zircon-type ThSiO4 by revTPSS -> volume 13.6 Å³ per atom [experiment: volume = 13.39 Å³/atom (diffraction)]
Al8PAs7 in Cm by GFN1-xTB (tight binding) -> volume 21.6 Å³ per atom
chalcopyrite AgInSe2 in I-42d, no. 122 by PET-OMat-S (machine-learned potential) -> volume 29.0 Å³ per atom [experiment: volume = 27.27 Å³/atom (diffraction)]
Co2Cu3 in Immm by GGA-PBEsol -> volume 11.0 Å³ per atom
monoclinic Sn2Si2SO7 in Cm, no. 8 by MACE-MPA-0 (machine-learned potential) -> volume 13.4 Å³ per atom
monoclinic HfTiVMoO8 in P2, no. 3 by GGA-PBE -> volume 12.5 Å³ per atom
monoclinic Ta3Nb3AsP5 in Cm, no. 8 by PET-OMat-S (machine-learned potential) -> volume 16.3 Å³ per atom
monoclinic In5GaSbPAs4 in Pm, no. 6 by GGA-PBE -> volume 29.2 Å³ per atom
Ti3CN2 in P21/m by MACE-MPA-0 (machine-learned potential) -> volume 9.7 Å³ per atom
monoclinic Ti2SiGe in C2/m, no. 12 by r²SCAN -> volume 15.2 Å³ per atom
SrPd2AsP in Fmm2 by GGA-PBEsol -> volume 18.3 Å³ per atom
AlMo in P2/m by EAM (force field) -> volume 16.8 Å³ per atom
rhombohedral AsAlO3 in R3m, no. 160 by GGA-PBE -> volume 11.6 Å³ per atom
Al3InC2O2 in P3m1 by GGA-PBEsol -> volume 12.4 Å³ per atom
tetragonal CuInSe2 (copper indium selenide) in P-4m2, no. 115 by PET-MAD-S 1.6 (machine-learned potential) -> volume 24.6 Å³ per atom [experiment: CuInSe2 (I-42d): volume = 24.24 Å³/atom (diffraction)]
rhombohedral GaAl4As4Sb in R3m, no. 160 by r2SCAN+D3(BJ)-ATM -> volume 23.8 Å³ per atom